Computed values

Compound & Symmetry & System & Method & Volume per atom [A^3/atom] & expt. \\
\hline
In5Ga3Se7S & P3m1 & +0.8% biaxial strain in the (0001) plane & rev-vdW-DF2 & 27.9 & - \\
Mn2CoAuSb2 & P-4m2 & - & MACE-MPA-0 (machine-learned potential) & 19.4 & - \\
hexagonal ZnSe (zinc selenide) & P6$_{3}$mc, No. 186 & -2.4% [11$\bar{2}$0] uniaxial strain & Stillinger-Weber (force field) & 22.6 & unstrained ZnSe (F-43m): volume 22.55 Å³/atom (diffraction) \\
rhombohedral BiLaO$_{6}$PbZr & R3, No. 146 & - & PBEsol & 15.7 & - \\
trigonal FeO$_{6}$RuSr & P312, No. 149 & - & MACE-MPA-0 (machine-learned potential) & 14.2 & - \\
orthorhombic CGe$_{5}$Si$_{4}$ & Imm2, No. 44 & (001)-plane biaxial strain: -3% & r2SCAN & 18.4 & - \\
FeS6F2 & P-1 & spins alternating (100) planes & rev-vdW-DF2 & 18.5 & - \\
monoclinic ordered PbS$_{0.4}$Se$_{0.4}$Te$_{0.2}$ & C2/m, No. 12 & -1.5% [010] uniaxial strain & PBEsol & 28.0 & - \\
rock-salt indium phosphide & Fm$\bar{3}$m, No. 225 & +2.4% [110] uniaxial strain & PET-OMAD-S (machine-learned potential) & 20.5 & unstrained InP (F-43m): volume 25.03 Å³/atom (diffraction) \\
hexagonal MoNb$_{2}$P$_{5}$Ta$_{2}$ & P$\bar{6}$m2, No. 187 & ordered P$\bar{6}$m2 structure with 13% unlike-atom pairs & PET-OMAD-S (machine-learned potential) & 15.2 & - \\
Ti7GaN2 & Fm-3m & - & rMS-RPBEl & 14.3 & - \\
Mg4Ta2Pd3Pt3 & P4/mmm & - & rev-vdW-DF2 & 15.8 & - \\
monoclinic AgPd$_{2}$Sn$_{6}$ & C2/m, No. 12 & - & r2SCAN & 23.0 & - \\
tetragonal Al$_{5}$Ni$_{2}$Ta & I4/mmm, No. 139 & - & HSE06 & 13.8 & - \\
monoclinic SSb$_{2}$Te$_{2}$ & P2/m, No. 10 & -1% [010] uniaxial strain & rev-vdW-DF2 & 29.9 & - \\
tetragonal Cs$_{2}$F$_{5}$In & P4/mmm, No. 123 & (001)-plane biaxial strain: +0.75% & GAM & 25.3 & - \\
orthorhombic NiPt$_{2}$ & Immm, No. 71 & AFM, alternating (001) planes & PBEsol & 13.6 & - \\
tetragonal BO$_{4}$W & I$\bar{4}$, No. 82 & - & BLYP & 17.4 & - \\
trigonal ordered Hf$_{1.5}$Ti$_{0.5}$BiAs & P3m1, No. 156 & - & HSE06 & 21.6 & - \\
MgHfN2 & P3m1 & -1% biaxial strain in the (11-20) plane & PBEsol & 12.2 & - \\
tetragonal AuRu$_{5}$ & P4/mmm, No. 123 & - & HSE06 & 13.9 & - \\
CmPt2 & Fd-3m & at 12 GPa & r2SCAN & 18.0 & - \\
trigonal ordered GaSi$_{0.5}$Ge$_{0.5}$O$_{3}$ & P31m, No. 157 & - & PBEsol & 12.1 & - \\
trigonal ordered Ga$_{0.5}$Al$_{0.5}$P$_{0.5}$As$_{0.5}$ & P3m1, No. 156 & (0001)-plane biaxial strain: +3% & PET-MAD-S 1.6 (machine-learned potential) & 22.7 & - \\